Computed values

* SrPdF6 [R-3, rhombohedral]: r²SCAN volume 13 Å³ per atom
* Ti5Ge3 [I4/mcm, tetragonal]: GGA-PBEsol volume 15 Å³ per atom [expt.: Ti5Ge3 (P63/mcm): volume 16.06 Å³/atom (diffraction)]
* BaSr3Ag4 [Pm, monoclinic]: r²SCAN volume 33 Å³ per atom
* Cr22VReO72 [Pm, monoclinic]: r2SCAN+rVV10 volume 14 Å³ per atom
* Pd2Cu [P-3m1, trigonal]: r²SCAN volume 14 Å³ per atom
* Na2GeSe3 [Cmc2_1, orthorhombic]: r2SCAN+rVV10 volume 28 Å³ per atom
* ScAlTiO5 [Pnma]: HSE volume 11 Å³ per atom
* Zr4TcPd11 [I4/mmm, tetragonal]: r²SCAN volume 16 Å³ per atom
* Sr2MgCdAs2Se [P6_3mc, hexagonal]: r²SCAN volume 27 Å³ per atom
* Tl15Sr16AuBr32Cl16 [Cmm2, orthorhombic]: r2SCAN+rVV10 volume 33 Å³ per atom
* Co2FeSi [Cmcm]: r²SCAN volume 11 Å³ per atom
* CsV2Sb2 [C2/m, monoclinic]: r²SCAN volume 37 Å³ per atom